| crystal | symmetry | theory | remark | result | measured |
|---|---|---|---|---|---|
| Ba3IrO5 | Pnma, orthorhombic | r2SCAN | - | magnetic moment 0.00 μB/atom | - |
| GaAlO3 | R3c, rhombohedral | r2SCAN | - | volume 9.0 Å³/atom | - |
| LaLuV2O6 | P2_1, monoclinic | r²SCAN+U | - | lead of the best altermagnetic order over the best other -2.2 meV per magnetic atom | - |
| CsAgI2(10-1) slab | C2/c, monoclinic | r2SCAN | perhaps lowered by a distortion | surface energy 0.13 J/m2 | - |
| spinel MgAl2S4 | - | r2SCAN | - | density 2.60 g/cm³; energy above competing phases 19 meV/atom; cohesive energy 4.34 eV/atom | - |
| Ga2SiS5 | I222, orthorhombic | r²SCAN+rVV10 | - | magnetic moment 0.00 μB/atom | - |
| Ni6CrO8 | Fm-3m, cubic | r²SCAN+U | - | density 6.10 g/cm³; energy above competing phases 44 meV/atom | - |
| Mn2CoZn | P4/nmm, tetragonal | r2SCAN | - | density 7.45 g/cm³; energy above competing phases -1 meV/atom; cohesive energy 3.35 eV/atom; states at Fermi level 0.20 per eV per atom | - |
| Ca7Pm5Tl2Sn2N4(001) slab | P2/m, monoclinic | r²SCAN+rVV10 | - | surface energy 1.12 J/m2 | - |
| Cs2Mn6GeS5 | Fmm2 | HSE06 | - | volume 29.2 Å³/atom | - |
| RbTiTe2(10-14) slab | R-3m, rhombohedral | r²SCAN+rVV10 | - | work function 3.45 eV | - |
| In2MoO3 | P3, trigonal | r2SCAN | - | volume 15.2 Å³/atom | - |
| TcSiO4 | Cmmm | r2SCAN | - | volume 9.3 Å³/atom | - |
| Y7B3 | P3, trigonal | r2SCAN | the magnetic order is undecided | largest atomic moment 0.35 μB; magnetisation 0.01 T; size of the spin polarisation at Fermi level 1 %; lead of parallel spins over the best other order -6 meV per magnetic atom | - |
| TaV2In | P4_2/mmc, tetragonal | r2SCAN | - | magnetic moment 0.00 μB/atom | - |
| BaLaMnF7 | P2_1/c, monoclinic | PET-OMat, harmonic, on a structure that the potential relaxed and DFT didn't | - | lowest optical phonon at Γ (negative if imaginary) by a learned potential 26 cm⁻¹; highest phonon at Γ without the LO shift by a learned potential 422 cm⁻¹; lowest phonon among the waves that double the cell (negative if imaginary) by a learned potential 25 cm⁻¹; most imaginary phonon (negative, or 0 if there is none) by a learned potential 0 cm⁻¹; top of the phonon spectrum by a learned potential 440 cm⁻¹; mean phonon frequency by a learned potential 207 cm⁻¹ | - |
| LaMoN3 | P31c, trigonal | r2SCAN | - | density 6.55 g/cm³; energy above competing phases 109 meV/atom; cohesive energy 5.78 eV/atom | - |
| VMn3Pd2 | Cmmm, orthorhombic | r2SCAN | - | largest atomic moment 3.91 μB; magnetisation 1.26 T; size of the spin polarisation at Fermi level 29 % | - |
| alpha-BiTaO4 | - | HSE06 | - | formation energy -2.26 eV/atom | - |
| CsZr3F13 | R-3m, rhombohedral | r²SCAN+rVV10 | - | shear modulus 25 GPa; Young's modulus 63 GPa | - |
| Rb4Ba6Ni5Ir5O30 | R-3m, rhombohedral | r2SCAN | - | volume 13.8 Å³/atom | - |
| InZrTaN4 | Imma, orthorhombic | r2SCAN | - | density 7.96 g/cm³; cohesive energy 6.13 eV/atom | - |
| Cs3Ag3Bi2 | R-3m, rhombohedral | r2SCAN | - | density 6.07 g/cm³; energy above competing phases 2 meV/atom; cohesive energy 2.25 eV/atom | - |
| Ba2SmMgN3 | P4/mmm, tetragonal | r2SCAN | - | density 5.57 g/cm³; energy above competing phases 353 meV/atom | - |
| Mo7Si3 | I4/mmm, tetragonal | r2SCAN | - | volume 15.0 Å³/atom | - |
| Nb5Co3 | P4/mmm, tetragonal | r2SCAN | - | density 8.60 g/cm³; cohesive energy 5.84 eV/atom; states at Fermi level 0.675 per eV per atom | - |
| NdFeO3 perovskite | - | r²SCAN+U | - | volume 11.9 Å³/atom | volume 11.82 Å³/atom (293 K, diffraction) |
| GaP3N6 | Pna2_1, orthorhombic | r²SCAN+rVV10 | - | calculated band gap 4.30 eV | - |
| Co2NiZnGa2 | P-3m1, trigonal | r2SCAN | - | gain of a spin spiral over the lowest collinear order 0.0 meV per magnetic atom; twist of the spin spiral 0 ° per nm; angle from collinear of the spiral's nearest spins that turn 0.00 °; share of a twist's cost that competing couplings take away 15 % | - |
| SnVF4 | Pna2_1, orthorhombic | r²SCAN+U+rVV10 | the magnetic order is undecided | largest atomic moment 2.26 μB; magnetisation 0.42 T; lead of parallel spins over the best other order 0.0 meV per magnetic atom | - |
| CuSnO3 | Cc, monoclinic | r²SCAN+rVV10 | - | largest atomic moment 0.65 μB; magnetisation 0.00 T; lead of parallel spins over the best other order -12 meV per magnetic atom | - |
| YIn3O3 | P4/nmm, tetragonal | r2SCAN | - | volume 17.1 Å³/atom | - |